B2CTe, nanosheet, parallel-stacked bilayer, B on top of B / rev-vdW-DF2 / lattice constant a 3.071 Å / mean distance to the nearest neighbour 1.801 Å / height between the outermost atoms 9.176 Å / spacing of the two layers' centres 6.061 Å
Bi2SeTe2, nanosheet / r²SCAN+D3(BJ) / lattice constant a 4.294 Å / mean distance to the nearest neighbour 3.017 Å / height between the outermost atoms 7.410 Å
PbCl2, sheet, two layers, parallel, Cl over Cl / rev-vdW-DF2 / lattice constant a 4.295 Å / mean distance to the nearest neighbour 2.919 Å / height between the outermost atoms 9.817 Å / spacing of the two layers' centres 6.737 Å
InGaS2, sheet, two layers, turned 180°, S over S / PBE+D3(BJ) / lattice constant a 3.725 Å / mean distance to the nearest neighbour 2.445 Å / height between the outermost atoms 13.52 Å / spacing of the two layers' centres 8.564 Å
Heusler LiAg2Sn / DFT (PBEsol) / lattice constant a 6.548 Å / density 8.077 g/cm³ / mean distance to the nearest neighbour 2.835 Å / mean distance from Sn to its 8 nearest neighbours 2.835 Å; vs experimental value: a = 6.592 Å (X-ray diffraction)
PtClBr, sheet, two layers, parallel, Br over Br / PBE+D3(BJ) (remark: doubtful) / lattice constant a 3.867 Å / height between the outermost atoms 7.632 Å
cubic BZO (Pm-3m, cubic) / DFT (PBE) / lattice constant a 4.231 Å / density 6.063 g/cm³ / mean distance to the nearest neighbour 2.291 Å / mean distance from Zr to its 6 nearest neighbours 2.116 Å; vs experimental value: a = 4.199 Å (cubic perovskite), density 6.26 g/cm³ (cubic, theoretical (X-ray) density)
InGaSSe, nanosheet, two monolayers stacked with a 180° twist, sulfur above gallium / PBE+D3(BJ) / lattice constant a 3.818 Å / mean distance to the nearest neighbour 2.507 Å / height between the outermost atoms 13.08 Å / spacing of the two layers' centres 8.067 Å
TiSeTe, nanosheet, parallel-stacked bilayer, Se on top of Se / PBE+D3(BJ) / lattice constant a 3.575 Å / mean distance to the nearest neighbour 2.609 Å / height between the outermost atoms 9.576 Å / spacing of the two layers' centres 6.260 Å
Pt2SeTe, nanosheet, two monolayers stacked with a 180° twist, selenium above platinum / PBE+D3(BJ) / lattice constant a 3.837 Å / mean distance to the nearest neighbour 2.528 Å / height between the outermost atoms 10.65 Å / spacing of the two layers' centres 6.681 Å
platinum(IV) selenide, nanosheet, bilayer, 180° twist, Se above subsurface Se / PBE+D3(BJ) / lattice constant a 3.718 Å / mean distance to the nearest neighbour 2.517 Å / height between the outermost atoms 7.924 Å / spacing of the two layers' centres 5.287 Å
Ga2AlBP4 (Pm) / DFT (PBE) / lattice constant a 6.152 Å / lattice constant b 3.697 Å / lattice constant c 6.468 Å / density 3.399 g/cm³ / mean distance to the nearest neighbour 2.188 Å / β of the conventional cell 90.17 °
WAl5 (P6322) / DFT (PBEsol) / lattice constant a 4.881 Å / lattice constant c 8.836 Å / density 5.806 g/cm³ / mean distance to the nearest neighbour 2.740 Å / mean distance from W to its 12 nearest neighbours 2.777 Å; vs experimental value: WAl5 (δ, hexagonal MoAl5-type): density 5.71 g/cm³ (X-ray)
trigonal CuZnO2 (P3m1, trigonal) / DFT (PBE) / lattice constant a 3.236 Å / lattice constant c 5.336 Å / density 5.521 g/cm³ / mean distance to the nearest neighbour 1.970 Å / mean distance from Zn to its 4 nearest neighbours 1.990 Å
trigonal GaAlNAs (P3m1, trigonal) / DFT (PBEsol) / lattice constant a 3.565 Å / lattice constant c 5.990 Å / density 4.675 g/cm³ / mean distance to the nearest neighbour 2.060 Å / mean distance from Ga to its 3 nearest neighbours 2.125 Å
platinum(IV) oxide, nanosheet, bilayer, 0° twist, O over deeper-lying O / PBE+D3(BJ) / lattice constant a 3.142 Å / mean distance to the nearest neighbour 2.046 Å / height between the outermost atoms 6.121 Å / spacing of the two layers' centres 4.225 Å